CsCl-type thallium iodide
functional: LDA
volume: 33.7 Å³/atom
expt.: volume = 36.99 Å³/atom (diffraction)

TiPtS3Se, sheet, in the unit cell of SnPtS3Se
functional: HSE03
calculated band gap: 1.39 eV

TaSiC2 (P63mc, hexagonal)
functional: PBE
formation energy: 0.07 eV/atom

gallium nitride
functional: PBE
formation energy: -0.46 eV/atom
expt.: formation enthalpy = -100 kJ/mol

Pb8Se7Te (C2/m), -2% biaxial strain in the (100) plane
functional: HSEsol
calculated band gap: 0.35 eV

MgZn2O3 (R3)
functional: HSE06@PBE
calculated smallest direct gap: 3.312 eV
expt.: MgZn2O3 (alloy, P63mc): band gap = 3.99 eV (film, optical transmission)

CdGa2GeN4 (I-4), +1.5% biaxial strain in the (001) plane, other dimensions held
functional: PBEsol
mean distance to the nearest neighbour: 1.962 Å
shortest distance from Ge to its first shell of neighbours: 1.904 Å
longest distance from Ge to its first shell of neighbours: 1.904 Å

TaMoS4 (P-6m2, hexagonal), at p = 0.5 GPa
functional: rev-vdW-DF2
volume: 18.4 Å³/atom

ordered Sn0.5Ge2.5N4 (R-3m, rhombohedral), biaxial ε_∥ = -0.8%, (11-20) plane
functional: MACE-MPA-0 (machine-learned potential)
volume: 10.7 Å³/atom

Ge7C (P3m1, trigonal), +1.5% shear deformation between [0001] and [1-100]
functional: PBEsol
energy relative to the unstrained cell: 0.616 meV/atom
shear stress: 0.654 GPa

B2NP (Cm), +1.5% biaxial strain in the (001) plane
functional: GFN1-xTB (tight binding)
volume: 9.1 Å³/atom

YSi2TaO8 (I-4m2)
functional: MACE-MPA-0 (machine-learned potential)
formation energy: -3.11 eV/atom

CaHfTa2O8 (P2, monoclinic)
functional: PBEsol
hole mass (harmonic mean over directions): 2.410 m_e

Al3P2As (P3m1)
functional: MACE-MPA-0 (machine-learned potential)
shear modulus (Hill average): 41.08 GPa
Young's modulus (Hill average): 107.4 GPa
elastic constant C11: 157.2 GPa
elastic constant C12: 64.90 GPa
elastic constant C13: 55.10 GPa
elastic constant C33: 169.1 GPa

ordered W0.5Mo0.5N (P3m1, trigonal)
functional: PET-MAD-S 1.6 (machine-learned potential)
remark: without LO-TO splitting
highest zone-center phonon: 609 cm-1

InGa2AlO6 (Cm, monoclinic), biaxial ε_∥ = -0.8%, (001) plane
functional: PBE
electron effective mass: 0.23 m_e